First-principles data

Hf₂Ta₂CN₃ (P3m1) / r2SCAN+SOC / volume per atom 11 Å3/atom
MnRuAs₄ (P2/m) / PBEsol / volume per atom 16 Å3/atom
wurtzite silicon carbide, uniaxial strain ε = +2.4% along [1-100] / SevenNet-l3i5 (machine-learned potential) / volume per atom 11 Å3/atom; vs expt.: unstrained SiC (P63mc): volume 10.34 Å³/atom (diffraction)
WRu₂Ni (P4/mmm), uniaxial strain ε = +2% along [001] / r²SCAN / volume per atom 13 Å3/atom
BaLaSn₂Ge₂ (P-3m1) / PBEsol / volume per atom 29 Å3/atom
CoTaO3 (R-3) / PET-OMat-S (machine-learned potential) / volume per atom 12 Å3/atom
WVSiGe3 (Amm2) / PET-OMAD-S (machine-learned potential) / volume per atom 14 Å3/atom
BaSr4N2S2 (C2/m) / MS-B86bl / volume per atom 27 Å3/atom
Sc2TiPt3 (Immm) / SOGGA11 / volume per atom 18 Å3/atom
MgPbHgSnTe4 (P2/m) / r²SCAN / volume per atom 31 Å3/atom
Be3N2 (P63/mmc) / PET-OMAD-S+D3(BJ) (machine-learned potential) / volume per atom 7 Å3/atom; vs expt.: Be3N2 (Ia-3): volume 6.75 Å³/atom (diffraction)
GaAlTe₂Se (Cm) / LDA / volume per atom 28 Å3/atom
Ga₄PAsSb₂ (Pmm2), uniaxial strain ε = +1.5% along [010] / HSE06 / volume per atom 25 Å3/atom
Hf₄AlPb (I422) / HSE06 / volume per atom 22 Å3/atom
Ti₃Sn (Pm-3m), uniaxial strain ε = +0.5% along [111] / PBEsol / volume per atom 17 Å3/atom
In₃Al₃Sb₂As₄ (P3m1) / SG4 / volume per atom 27 Å3/atom
SrRuO3 (I4/mcm), -0.5% biaxial strain in the (110) plane / PBEsol / volume per atom 12 Å3/atom; vs expt.: unstrained SrRuO3 (Pnma): volume 12.08 Å³/atom (diffraction)
CaCdSi (P4/nmm) / r²SCAN / volume per atom 23 Å3/atom
Hf₆PtAl₂ (P-62m) / HSE06 / volume per atom 20 Å3/atom
BeGeP₂ (I-42d) / r²SCAN / volume per atom 17 Å3/atom
palladium selenate (C2/c), uniaxial strain ε = +3.6% along [100] / PBEsol / volume per atom 16 Å3/atom
CaHN (I4mm) / PBEsol / volume per atom 11 Å3/atom
In₂Ga₂AsSb₃ (Pmm2), -2% (100) biaxial strain / rev-vdW-DF2 / volume per atom 31 Å3/atom
NbRuRhAl (P4mm) / PET-MAD-S 1.6 (machine-learned potential) / volume per atom 15 Å3/atom
IrCuAl₂ (P-6m2) / r²SCAN / volume per atom 14 Å3/atom
lead selenide (I4/mmm), under an applied pressure of 2 GPa / LDA / volume per atom 28 Å3/atom; vs expt.: PbSe (Fm-3m) at ambient pressure: volume 28.67 Å³/atom (298 K, diffraction)
Rb₂NaCaF₆ (Fm-3m), under an applied pressure of 9 GPa / PBEsol / volume per atom 15 Å3/atom
NbNiSi (P-62m) / mBEEF / volume per atom 13 Å3/atom
NaLuAs2O7 (C2) / WC / volume per atom 14 Å3/atom
ZnO (F-43m), +3% uniaxial strain along [001] / PBEsol / volume per atom 12 Å3/atom; vs expt.: unstrained ZnO (P63mc): volume 11.90 Å³/atom (293 K, diffraction)
ScNiSn (F-43m) / MS2 / volume per atom 19 Å3/atom; vs expt.: ScNiSn (Pnma): volume 18.03 Å³/atom (diffraction)
Y₄Sc₂C₃ (C2/m) / PBEsol / volume per atom 21 Å3/atom